{"formula": "Ti-Rh-Co compound Ti3RhCo2", "sg": "P4/mmm", "xc": "LDA", "remark": "doubtful: it includes the strain energy of another functional's geometry", "ΔHf [eV/atom]": -0.53}
{"formula": "RbNaZn2P2 (rubidium sodium zinc phosphide)", "sg": "P-3m1", "xc": "GGA-PBEsol", "ΔHf [eV/atom]": -0.42}
{"formula": "Zr4InC2S", "sg": "P-6m2", "xc": "SevenNet-0 (machine-learned potential)", "ΔHf [eV/atom]": -1.03}
{"formula": "Mg2SnSe4", "sg": "I-42m", "xc": "r²SCAN", "ΔHf [eV/atom]": -0.99}
{"formula": "In2GaAlAs4", "sg": "I-4", "xc": "HSE06", "remark": "doubtful: it includes the strain energy of another functional's geometry", "ΔHf [eV/atom]": -0.46}
{"formula": "BaSr2InO (barium strontium indium oxide)", "sg": "P4/mmm", "xc": "r²SCAN", "ΔHf [eV/atom]": -1.42}
{"formula": "CaCdSn", "sg": "P63mc", "xc": "HSE06", "ΔHf [eV/atom]": -0.55}
{"formula": "BiSb3S4Te2", "sg": "Pm", "xc": "optB86b-vdW", "ΔHf [eV/atom]": -0.26}
{"formula": "Mg-Sc-Cu compound MgScCu", "sg": "P-62m", "xc": "GGA-PBEsol", "ΔHf [eV/atom]": -0.14}
{"formula": "CsK3AuCl3 (cesium potassium gold chloride)", "sg": "Pm-3m", "xc": "r²SCAN", "ΔHf [eV/atom]": -1.70}
{"formula": "KCO3", "sg": "R-3c", "xc": "LDA", "remark": "doubtful: it includes the strain energy of another functional's geometry", "ΔHf [eV/atom]": -1.56}
{"formula": "Pt3PdSi2 (platinum palladium silicide)", "sg": "Cm", "xc": "PET-OMat-S (machine-learned potential)", "remark": "doubtful", "ΔHf [eV/atom]": -0.70}
{"formula": "CdMg3Te2S2", "sg": "Cmm2", "xc": "rSCAN", "ΔHf [eV/atom]": -1.15}
{"formula": "ScKC2O6", "sg": "R-3", "xc": "AM05", "remark": "doubtful: it includes the strain energy of another functional's geometry", "ΔHf [eV/atom]": -2.13}
{"formula": "Hf-Pd compound HfPd5", "sg": "Cmmm", "xc": "SevenNet-l3i5 (machine-learned potential)", "ΔHf [eV/atom]": -0.63}
{"formula": "HgAg2SiSeTe3", "sg": "Cm", "xc": "HSE06", "ΔHf [eV/atom]": -0.24}
{"formula": "Al2Ga2N3As", "sg": "Cm", "xc": "HSE06", "ΔHf [eV/atom]": -0.52}
{"formula": "LaCsSeTe", "sg": "R3m", "xc": "HSE06", "ΔHf [eV/atom]": -1.86}
{"formula": "HfVB4 (hafnium vanadium boride)", "sg": "Pmma", "case": "(2,2) superlattice", "xc": "LDA", "ΔHf [eV/atom]": -0.86}
{"formula": "Pb3Sn2S5 (lead tin sulfide)", "sg": "R-3m", "xc": "MACE-MPA-0 (machine-learned potential)", "ΔHf [eV/atom]": -0.49}
{"formula": "SrMg2H6 (strontium magnesium hydride)", "sg": "P4/mmm", "xc": "N12", "ΔHf [eV/atom]": -0.15}
{"formula": "Nb8TaW3", "sg": "C2/m", "xc": "SevenNet-l3i5 (machine-learned potential)", "ΔHf [eV/atom]": -0.04}
{"formula": "Ga4Al2AsSb5", "sg": "P3m1", "xc": "vdW-DF-cx", "ΔHf [eV/atom]": -0.15}
{"formula": "Sc6RuP2", "sg": "P-62m", "xc": "N12", "ΔHf [eV/atom]": -0.81}
{"formula": "WTiV2C4", "sg": "Pmm2", "xc": "GGA-PBEsol", "ΔHf [eV/atom]": -0.16}
{"formula": "PdCuSb2 (palladium copper antimonide)", "sg": "P-3m1", "xc": "LDA", "ΔHf [eV/atom]": -0.24}
{"formula": "Ag3AuSe2 (silver gold selenide)", "sg": "R-3m", "xc": "LDA", "remark": "doubtful: it includes the strain energy of another functional's geometry", "ΔHf [eV/atom]": 0.26, "observed": "Ag3AuSe2 (I4132): formation enthalpy -77 kJ/mol (at 298 K, by galvanic cell measurements)"}
{"formula": "Sr-La-Ag-Al compound SrLaAgAl", "sg": "F-43m", "xc": "vdW-DF-cx", "ΔHf [eV/atom]": -0.25}
{"formula": "RbAuC2 (rubidium gold carbide)", "sg": "P4/mmm", "xc": "GGA-PBEsol", "ΔHf [eV/atom]": 0.27}
{"formula": "Mg3ZnSe4 (magnesium zinc selenide)", "sg": "P-43m", "xc": "PBEsol+D3(BJ)", "remark": "doubtful: it includes the strain energy of another functional's geometry", "ΔHf [eV/atom]": -1.01}
{"formula": "B1 RbI", "xc": "RPA@r2SCAN", "ΔHf [eV/atom]": -1.87, "observed": "formation enthalpy -81.04 kcal/mol, or -1.757 eV/atom (298 K)"}
{"formula": "KNO2", "sg": "Cm", "xc": "RPA@r2SCAN", "ΔHf [eV/atom]": -0.97, "observed": "formation enthalpy -370.2 kJ/mol (monoclinic, 298 K)"}